Calculated properties

* NbTaV in Imma, no. 74, under +3% shear between [100] and [001]: PBEsol (remark: without LO-TO splitting) highest zone-center phonon 343 cm⁻¹
* SrRu2Si2 in I4/mmm, no. 139: LDA density of states within about 0.2 eV of the Fermi level 0.404 states/eV per atom
* GdCuO2 in P63/mmc, no. 194: EV93 calculated band gap 2.35 eV
* Ga4AlAs5 in I-4, no. 82: optB86b-vdW calculated band gap 0.72 eV; vs lab value: Al0.2Ga0.8As (alloy, F-43m): band gap = 1.7 eV (film, host layers of quantum well solar cell)
* KCe2FeO6 in R-3, no. 148: PBEsol (remark: doubtful) volume 15.2 Å³ per atom
* CoAgSn2 in P-3m1, no. 164: r2SCAN+rVV10 density of states within about 0.2 eV of the Fermi level 0.598 states/eV per atom, mean Fermi velocity 5.745 10⁵ m/s, Drude plasma energy (mean over directions) 5.687 eV, Drude plasma energy (in the basal plane) 6.643 eV, Drude plasma energy (along c) 2.959 eV, resistivity times mean free path, ρλ (mean over directions) 10.39 10⁻¹⁶ Ω m²
* Ca2PtO4 in Pbam: PBEsol (remark: doubtful) hole mass (harmonic mean over directions) 1.991 m_e
* VW2CN2 in C2, no. 5: PET-OMAD-S (machine-learned potential) volume 9.6 Å³ per atom
* Na2HOCl in P21/m, no. 11: HSE06 (remark: doubtful: it includes the strain energy of another functional's geometry) formation energy -1.59 eV per atom
* LiFe2IO6 in R3: SevenNet-0 (machine-learned potential) volume 11.8 Å³ per atom
* K2MnCl4Br2 in I4/mmm, no. 139, biaxial ε∥ = -1.2%, (001) plane: HSE06 magnetic moment 0.33 μB per atom
* Hf2Ti2C in P-3m1: WC (remark: doubtful: it includes the strain energy of another functional's geometry) formation energy -0.32 eV per atom
* HfZr4Se10 in P-3m1, no. 164, ε_[11-20] = +1%, uniaxial: r2SCAN+rVV10 (remark: without LO-TO splitting) highest zone-center phonon 264 cm⁻¹
* Na2Ga2OSe3 in C2, +0.5% uniaxial strain along [010]: r2SCAN longest distance from Se to its first shell of neighbours 2.427 Å, mean transverse strain -0.202 %
* Be2HgZnTe4 in Pmm2: PET-OMAD-S (machine-learned potential) (remark: without LO-TO splitting) highest zone-center phonon 452 cm⁻¹
* Pd5AlGe in P4/mmm, no. 123: HSE06 density of states within about 0.2 eV of the Fermi level 0.224 states/eV per atom
* AlBN2 in P-4m2, no. 115, at 7.5 GPa: HSE06+BSE refractive index at 589 nm with excitons 2.266
* LuPd2Si2 in I4/mmm, no. 139: PBEsol resistivity from phonons at 300 K (in the basal plane) 23.27 μΩ cm, resistivity from phonons at 300 K (along c) 9.758 μΩ cm, electron-phonon coupling constant λ 0.415, electrons' mean free path at 300 K 7.462 nm
* NaGaGeS4 in I-4, no. 82: PET-OMAD-S (machine-learned potential) elastic constant C44 11.31 GPa, Poisson's ratio (Hill average) 0.330, longitudinal speed of sound in a polycrystal 3.523 km/s, transverse speed of sound in a polycrystal 1.777 km/s, elastic Debye temperature 205.8 K
* YCd2PO6 in R-3: r2SCAN volume 11.2 Å³ per atom
* In5PSb4 in R3m, -3% biaxial strain in the (0001) plane: BLYP density of states within about 0.2 eV of the Fermi level 0.062 states/eV per atom, energy relative to the unstrained cell 16.34 meV/atom, mean in-plane stress, positive in tension -2.437 GPa
* CaV2O6 (calcium metavanadate) in C2/m, no. 12, ε_[001] = -1%, uniaxial: HSE06+BSE binding energy of the lowest direct exciton 1.800 eV, energy of the lowest bright exciton 2.703 eV, refractive index at 589 nm with excitons 2.130
* Cd3Sn3Se5Te in P3m1, no. 156: r2SCAN hole mass (harmonic mean over directions) 0.743 m_e
* MgYAuGa in F-43m, no. 216: LDA formation energy -0.71 eV per atom
* Ni2B (dinickel boride) in P63/mmc, no. 194: HSE06 lowest optical phonon at the zone centre (negative if imaginary) 71.09 cm⁻¹
* CuAlSTe in Cc, no. 9, +3% equibiaxial strain in (001), other strain components zero: r2SCAN mean distance to the nearest neighbour 2.417 Å, shortest distance from Te to its first shell of neighbours 2.641 Å, longest distance from Te to its first shell of neighbours 2.657 Å
* CuNCO in P21/m, no. 11: rev-vdW-DF2 formation energy -0.36 eV per atom
* VCo in Pm-3m, no. 221: PET-OMat-S (machine-learned potential) volume 12.2 Å³ per atom
* BN (boron nitride) in P-6m2, no. 187, ε_[0001] = +0.5%, uniaxial: r2SCAN+rVV10 volume 8.9 Å³ per atom; vs lab value: unstrained BN (F-43m): volume = 5.91 Å³/atom (diffraction)
* CsCdP in P63/mmc, no. 194: PBEsol electron effective mass 0.05 electron masses
* Nb2Pt in I4/mcm, no. 140, at 3 GPa: TASK density of states within about 0.2 eV of the Fermi level 0.804 states/eV per atom
* Pd (palladium), biaxial ε∥ = +0.8%, (110) plane: PBEsol electron-phonon coupling constant λ 0.337, electrons' mean free path at 300 K 7.520 nm